- Y4HfRu (space group P4/mmm, no. 123): PET-MAD-S 1.6 (machine-learned potential) (remark: without LO-TO splitting) top zone-centre optical mode 192 1/cm
- YPd2Al (space group P6_3/mmc, no. 194), under an applied pressure of 9 GPa: r2SCAN (remark: without LO-TO splitting) top zone-centre optical mode 320 1/cm
- LaIr2Ga2 (space group I4/mmm, no. 139): MACE-MPA-0 (machine-learned potential) (remark: without LO-TO splitting) top zone-centre optical mode 215 1/cm
- Mg2HgN2 (space group C2/m, no. 12): r2SCAN (remark: without LO-TO splitting) top zone-centre optical mode 680 1/cm
- Zr2Mo3Ir (space group R-3m, no. 166): r2SCAN (remark: without LO-TO splitting) top zone-centre optical mode 297 1/cm
- BaSr2CaTe4 (space group P2/m, no. 10): r2SCAN (remark: without LO-TO splitting) top zone-centre optical mode 166 1/cm
- BaAu2SiTe3Se (space group P1, no. 1): r2SCAN (remark: without LO-TO splitting) top zone-centre optical mode 384 1/cm
- Ru7Pd (space group Im-3m, no. 229), fixed Fe7Pd cell: HSEsol (remark: without LO-TO splitting) top zone-centre optical mode 318 1/cm
- ScMo5 (space group Cmmm, no. 65): PBEsol (remark: without LO-TO splitting) top zone-centre optical mode 288 1/cm
- K3RbI4 (space group Cmmm): PET-MAD-S 1.6+D3(BJ) (machine-learned potential) (remark: without LO-TO splitting) top zone-centre optical mode 126 1/cm
- WMoIrCo (space group Pmmm), -1.2% biaxial strain in the (001) plane: PBEsol (remark: without LO-TO splitting) top zone-centre optical mode 242 1/cm
- ZrSn2N4 (space group R3m, no. 160): r2SCAN (remark: without LO-TO splitting) top zone-centre optical mode 782 1/cm
- Lu8Si5C (space group I-4): PBEsol (remark: without LO-TO splitting) top zone-centre optical mode 394 1/cm
- Ba3PtO4 (space group I4/mmm, no. 139): r2SCAN (remark: without LO-TO splitting) top zone-centre optical mode 625 1/cm
- potassium tungstate (space group Fd-3m, no. 227): PBEsol (remark: without LO-TO splitting) top zone-centre optical mode 919 1/cm [expt.: K2WO4 (C2/m): highest zone-centre phonon = 927 cm⁻¹ (powder, Raman spectroscopy)]
- HfTi2S6 (space group P-31m), -1% biaxial strain in the (0001) plane: rVV10 (remark: without LO-TO splitting) top zone-centre optical mode 337 1/cm
- ordered Ta0.4Nb0.6 (space group Fmmm, no. 69): r2SCAN (remark: without LO-TO splitting) top zone-centre optical mode 163 1/cm
- NiPdZn2As2 (space group P-4m2, no. 115), -1.5% [100] uniaxial strain: r2SCAN (remark: without LO-TO splitting) top zone-centre optical mode 235 1/cm
- Zr4AgCu (space group Cmmm, no. 65): MACE-MPA-0 (machine-learned potential) (remark: without LO-TO splitting) top zone-centre optical mode 195 1/cm
- Ag2PbBr4 (space group C2/m), +1.5% biaxial strain in the (010) plane, other dimensions held: r2SCAN (remark: doubtful: it relaxed to a cell whose proportions differ from the given one's by over 8%; without LO-TO splitting) top zone-centre optical mode 149 1/cm
- TaIrSi (space group F-43m, no. 216): PBEsol (remark: without LO-TO splitting) top zone-centre optical mode 288 1/cm
- TeAsCl (space group P6_3mc, no. 186), +2.4% [1-100] uniaxial strain: HSE06+D3 (remark: without LO-TO splitting) top zone-centre optical mode 264 1/cm
- Hf10PbSi (space group C2/m, no. 12), fixed Ti10PbSi cell: PBEsol (remark: doubtful: it relaxed to a cell whose proportions differ from the given one's by over 8%; without LO-TO splitting) top zone-centre optical mode 346 1/cm
- RbBa2TaO5 (space group Immm, no. 71): r2SCAN+D3(BJ) (remark: without LO-TO splitting) top zone-centre optical mode 688 1/cm